With HSE06, we obtain for Cu replacing Pd (Cu_Pd) (4-fold site) in palladium silicide (Pd2Si) (P31m) (substitution level 1/18) a density of states within about 0.4 eV of the Fermi energy of 0.142 states/eV per atom. With r2SCAN, we obtain for Cu2Pt3W (P4/mmm) an atomic volume of 14 Å3/atom. With r²SCAN+rVV10, we obtain for Mo2Sn2Se7S (Pm) a heat of formation of -0.3 eV/atom. Calculations on a (100) slab of Al3In2P5 (C2) (film thickness 4.4 Å) with HSEsol yield an EA of 3.9 eV. Calculations on Bi replacing Mo (Bi_Mo) in HfMoO4 (I4_1/amd) (substitution level 1/4) with BLYP (remark: doubtful) yield a calculated maximum gap around the Fermi energy of 0.417 eV. With LDA, we obtain for a (110) slab of MnNbRuTi (F-43m) (film thickness 6.5 Å) a magnetic moment per atom of 0.3 μB per atom. With HSE06+D3(BJ), we obtain for an ultrathin sheet of Nb2NiS4Se2 (C2/m) (2 layers thick) (remark: doubtful) a workfunction of 5.5 eV. With r²SCAN+SOC, we obtain for a (001) slab of AuGa5Ti6 (Immm) (film thickness 17.7 Å) a density of states within about 0.2 eV of the Fermi energy of 0.847 states/eV per atom. With PBEsol+DMFT, we obtain for the (110) surface of VCo2Ga (Fm-3m) (6.0 Å film) a maximum dynamically screened moment of a d shell in the paramagnetic state of 0.437 μ_B, a max. instantaneous d moment of 1.971 μ_B and an effective mass enhancement of 1.520. Experimentally, CaCuIn2 (Cmcm) has a volume of 22.09 Å³/atom (diffraction). Calculations on CaCuIn2 (Cmcm) with r2SCAN yield an atomic volume of 22 Å3/atom. With MS-PBEl, we obtain for a neutral vacant Mo site (Va_Mo) (site 1 of 3) in Mo3Se5Te3Ti (P1) (24-atom simulation cell, with respect to the elemental phases) (remark: doubtful: it includes the strain energy of another functional's geometry) an E_form of 4.2 eV. Calculations on a film, in (010) orientation, of InPt5 (~12 Å thick, outermost Pt replaced by Ni) with HSE06 yield a calculated band gap of 0.0 eV. With HSE06, we obtain for a (101) slab of AlPb2Zr5 (I4/mcm) (film thickness 7.4 Å) a workfunction of 3.5 eV. Calculations on a (100) slab of SeSiU (I4/mmm) (film thickness 7.7 Å) with MS-B86bl yield a density of states within about 0.2 eV of the Fermi energy of 1.276 states/eV per atom, a spin polarization P close to the Fermi level of 82.29 % and a highest spin magnetic moment among all atomic sites of 2.290 μ_B. Calculations on a (110) slab of Mo2Ta (P4/mmm) (film thickness 4.5 Å) with r2SCAN yield a workfunction of 4.5 eV. Calculations on α-tantalum hemicarbide (P-3m1) with r2SCAN yield a density of states within about 0.4 eV of the Fermi energy of 0.231 states/eV per atom.